Simulation summary

When the (110) B1 lanthanum monoselenide surface (8.5 Å thin film) is calculated with PBEsol, the surface energy per unit area is 1.00 J/m2.

When the (110) NaLiSiH6 surface in F-43m (5.0 Å thin film) is calculated with HSE06@PBE, the CBM depth below vacuum is 2.41 eV.

When a film, in (111) orientation, of palladium (ca. 11 Å thick, outermost palladium exchanged for gold) is calculated with PBEsol, the DOS near EF (about ±0.2 eV) is 1.228 states/eV per atom.

We ran LAK on neutral antisite selenium on the tin sublattice (next to 6 Se) in Sn2SSe3 in P3m1 (relative to the pure elements, supercell of 24 atoms) (remark: doubtful: it includes the strain energy of another functional's geometry) and found that its defect formation enthalpy ΔHf is 2.06 eV.

When the (11-20) surface of LaYO3 in P3m1 (7.6 Å film) is calculated with r2SCAN, the CBM depth below vacuum is 0.96 eV.

We ran r2SCAN on a neutral tellurium vacancy defect in wurtzite mercury telluride (36-atom supercell) and found that its average outward movement of the atoms coordinating the defect site is -0.443 angstrom and its largest displacement of a host atom is 0.878 angstrom.

We ran rev-vdW-DF2 on the (10-10) MnCu surface in R-3m (4.9 Å thin film) (remark: doubtful) and found that its work function is 4.58 eV.

When Zr substituting for Nb (site 4 of 4) in Nb6AsP5 in C2 (1 in 30) is calculated with PBE, the substitution energy is -0.30 eV.

We ran PBE+D3 on Ga3Al5Sb2As6 in Cm (remark: doubtful: it includes the strain energy of another functional's geometry) and found that its mixing energy relative to Ga3Al5Sb8 and Ga3Al5As8 in the Cm structure is 15.74 meV per atom.

When a sheet of BiSbSe2I2 in Pmc21 (1 layer) is calculated with PBE (remark: doubtful: it includes the strain energy of another functional's geometry), the ΔHf is -0.41 eV per atom.

We ran MACE-MPA-0 (machine-learned potential) on the (100) surface of TlGaSe2 in I4/mcm (11.7 Å film) and found that its surface energy per unit area is 0.14 J/m2.

When a neutral silicon vacancy defect (site 2 of 4) in SnSi4C5 in P3m1 (30-atom supercell) is calculated with PBE (remark: doubtful: the moment doesn't fit the electron count, so bands are partly filled on this k-mesh), the cell spin magnetic moment is 1.501 μ_B and the maximum local spin moment is 0.281 μ_B.

We ran PBEsol on Ge2SnN4 in R3m and found that its Debye temperature ΘD from the average sound velocity is 633.2 K.

When Al substituting for Cd in CdHgSeTe in R3m (1 in 7) is calculated with LDA, the calculated gap between the highest occupied and lowest unoccupied levels is 0.000 eV.

When the (110) HfSnS4 surface in Imma (5.1 Å thin film) is calculated with PBEsol, the calculated minimum direct band gap is 1.202 eV.

When the (110) half-Heusler LuPtBi surface (9.4 Å thin film) is calculated with optB88-vdW, the work function is 3.87 eV.

We ran r2SCAN on the (100) tin antimonide surface in I-4m2 (5.9 Å thin film) and found that its work function is 3.91 eV.

We ran AM05 on scandium tantalate in I-4m2 and found that its calculated VBM–CBM gap is 2.70 eV.

When zinc substituting for aluminum (4-fold site) in Pt2TiAl6 in C2/m (1 in every 24 substituted) is calculated with PBE, the DOS near EF (about ±0.4 eV) is 0.598 states/eV per atom.

When BaSc2B2O7 in R32 is calculated with PBEsol (remark: doubtful), the orientationally averaged effective hole mass (harmonic average) is 2.480 m_0.

We ran MS2 on AgCuF4 in P21/c (remark: doubtful: it includes the strain energy of another functional's geometry) and found that its ΔHf is -1.18 eV per atom.

When rock-salt titanium nitride is calculated with LDA, the DOS near EF (about ±0.4 eV) is 0.428 states/eV per atom.

When NbWSe2Te2 in P-6m2 is calculated with rev-vdW-DF2 (remark: doubtful), the DOS near EF (about ±0.4 eV) is 0.501 states/eV per atom.

We ran PBEsol on B substituting for Zn in ilmenite-type ZnSnO3 in R-3 (1 in 8) and found that its lattice parameter a is 5.308 angstrom, its c is 14.22 angstrom, its average bond length at the dopant site (6 nearest neighbors) is 2.199 angstrom and its relative variation of the volume per atom is 0.999 %.

When HfSiC2 in R3m is calculated with PET-MAD-S 1.6 (machine-learned potential), the atomic volume is 13.1 A^3/atom.

We ran PBE+SOC on a two-dimensional (2D) nanosheet of GeBi2Te4 in R-3m (1-layer) and found that its calculated minimum direct band gap is 0.565 eV. As measured, bulk GeBi2Te4 (R-3m) has a band gap of 0.18 eV.

When neutral antisite arsenic on the gallium sublattice (site 4 of 5) in Ga5AlAs6 in P3m1 (relative to the pure elements, supercell of 36 atoms) is calculated with MACE-MPA-0 (machine-learned potential), the defect formation enthalpy ΔHf is 1.58 eV.

We ran optB86b-vdW on the (100) Co2HfSi2 surface in I4/mmm (5.6 Å thin film) and found that its DOS near EF (about ±0.2 eV) is 1.085 states/eV per atom.

When W substituting for Ti in AlB2-type TiB2 in P6/mmm (1 in 8) is calculated with PBEsol, the substitution energy is 2.16 eV.

We ran PET-OMAD-S (machine-learned potential) on MgZn3Se4 in P-43m and found that its ΔHf is -0.80 eV per atom.

When chromium(III) fluoride in R-3c is calculated with r2SCAN, the lattice parameter a is 4.894 angstrom and the c is 13.30 angstrom. In the lab, CrF3 (R-3c) shows a = 4.986, c = 13.214 Å (time-of-flight neutron powder diffraction).

When a neutral C interstitial in Sn2Si4C3Ge3 in Pmm2 (24-atom cell) is calculated with PBEsol, the largest displacement of a host atom is 1.378 angstrom.